Calculated properties

Formula  Space group  System  experiment  Functional  Computed Eg [eV]
Zn2SSe  I-42d  -0.5% biaxial strain in the (110) plane  -  DD-RSH-CAM  3.3
CdP4  P21/c  on the lattice of MgP4  unstrained CdP4 (P21/c): band gap = 0.91 eV  HSE06  0.8
zinc(II) oxide (ZnO)  P6_3mc  -  ZnO (phase not stated): band gap = 3.2 eV (probably optical gap)  AK13  1.9
PtZnC4N4  P4_2/mcm  -  -  HSE06  5.5